Computed values

Formula	Space group	System	Theory	Remark	Result	measured
Cd3HgSTe3	#6	-	Stillinger-Weber (force field)	-	lowest Γ-point phonon frequency excluding acoustic modes (imaginary reported as negative) 53.45 cm⁻¹	-
SnPb2SiGe4	Amm2	+0.75% biaxial strain in the (010) plane	DFT-r2SCAN	-	cell volume per atom 28 Å³ per atom	-
BaAl2	#227	-	PBEsol+D3(BJ)	-	cell volume per atom 23 Å³ per atom	-
SiC4	#160	-1% biaxial strain in the (0001) plane	GFN1-xTB (tight binding)	-	cell volume per atom 7 Å³ per atom	-
15R-ZnS	R3m	at 3 GPa	optB88-vdW	-	calculated VBM–CBM gap 2.3 eV	ZnS (zincblende, F-43m) at ambient pressure: band gap 3.8 eV (direct)
In3GaTeSe3	#156	-	PBE+D3(BJ)	-	lattice constant a 4.046 Å; unit-cell edge length c 16.54 Å; density ρ 5.514 g cm⁻³; average nearest-neighbor distance ⟨d_NN⟩ 2.653 Å; minimum first-shell coordination distance d_min of In 2.618 Å; longest In–neighbour distance in the first coordination sphere 2.791 Å	-
HfP2S6	#43	+0.5% biaxial strain in the (001) plane	DFT-r2SCAN	-	cell volume per atom 28 Å³ per atom	-
In2AlN3	#119	-	DFT-PBEsol	-	arithmetic mean of the Voigt and Reuss shear moduli 68.25 GPa; isotropic Young's modulus in the Voigt–Reuss–Hill (VRH) scheme 178.6 GPa; c11 272.0 GPa; c12 63.95 GPa; c13 130.3 GPa	-
BaSrZr2O6	Amm2	-	SevenNet-0+D3(BJ) (machine-learned potential)	-	cell volume per atom 15 Å³ per atom	-
4H-germanium	-	-	GFN1-xTB (tight binding)	-	cell volume per atom 24 Å³ per atom	Ge (Fd-3m): volume 22.64 Å³/atom (298 K, diffraction)
Al3Ga3WO12	#146	-	DFT-PBE	-	calculated minimum vertical band gap 3.116 eV	-
Mn2CoPtNi4	#25	-	DFT-PBE	-	mean density of states in a window of roughly ±0.2 eV centred on E_F 1.138 states/eV per atom; spin polarisation of the electronic states near the Fermi level 25.07 %; highest spin moment of any atom 3.069 μ_B	-
YInAlN3	#4	+2.4% shear strain between [100] and [010]	DFT-PBEsol	-	electron effective mass m* 0.37 m₀	-
WO3	P-421m	+1.2% biaxial strain in the (001) plane	DFT-r2SCAN	-	lattice constant a 7.682 Å; unit-cell edge length c 3.827 Å; density ρ 6.819 g cm⁻³; average nearest-neighbor distance ⟨d_NN⟩ 1.803 Å; minimum first-shell coordination distance d_min of O 1.803 Å; longest O–neighbour distance in the first coordination sphere 2.062 Å	unstrained WO3 (monoclinic, P21/c): density 7.2 g/cm³
paraelectric LiNbO3	R-3c	-	MACE-MPA-0 (machine-learned potential)	-	cell volume per atom 11 Å³ per atom	volume 10.29 Å³/atom (diffraction)
CsBiO2	#15	-	DFT-PBE	-	cell volume per atom 26 Å³ per atom	-
Co2AgPd	P-6m2	-0.8% uniaxial strain along [1-100]	EAM (force field)	-	cell volume per atom 14 Å³ per atom	-
Gd3Ni2Ga5Ge4	#71	-	PBE+U	-	magnetization M 1.5 μB per atom	-
TiO2(B)	C2/m	-	SevenNet-0 (machine-learned potential)	-	arithmetic mean of the Voigt and Reuss shear moduli 54.09 GPa; isotropic Young's modulus in the Voigt–Reuss–Hill (VRH) scheme 146.7 GPa	TiO2 (phase not stated): Young's modulus 284.2 GPa (ceramic, pore-free); TiO2 (rutile, P42/mnm): shear modulus 108.1 GPa (isotropic polycrystalline average)
lanthanum metal	#229	at 2 GPa	DFT-r2SCAN	-	mean density of states in a window of roughly ±0.2 eV centred on E_F 2.676 states/eV per atom; ⟨v_F⟩ 3.114 10⁵ m/s	-
W5Mo2N7	#187	-1% uniaxial strain along [0001]	DFT-r2SCAN	-	average transverse strain 0.312 %	-
Cd2SSe	#123	-	DFT-PBE	-	arithmetic mean of the Voigt and Reuss shear moduli 30.67 GPa; isotropic Young's modulus in the Voigt–Reuss–Hill (VRH) scheme 79.64 GPa; c11 105.0 GPa; c12 48.54 GPa; c13 43.72 GPa; c33 110.2 GPa	-
NbMo3Se2Te6	#44	-	r2SCAN+rVV10	doubtful	mean density of states in a window of roughly ±0.4 eV centred on E_F 0.301 states/eV per atom	-
cubic diamond (carbon)	-	+3% biaxial strain in the (110) plane, other dimensions held	DFT-PBE	-	strain-induced change in total energy 35.50 meV per atom; ⟨σ_∥⟩ (tension positive) 32.19 GPa	-